First-principles data

CoAu5Sn2 (space group Pm); PBEsol+DMFT; theoretical Eg: 0.0 eV
Pd2In3 (space group P-3m1); PBEsol; ΔHf: -0.5 eV atom⁻¹; vs lab value: formation enthalpy -285 kJ/mol (at 300 K, by direct drop calorimetry)
KTlAu2Te2 (space group P-3m1), (11-20) surface, 4.7 Å film; HSE06; ionisation energy: 4.4 eV
Sn5Si6Ge (space group P1); MACE-MPA-0 (machine-learned potential); ΔHf: 0.2 eV atom⁻¹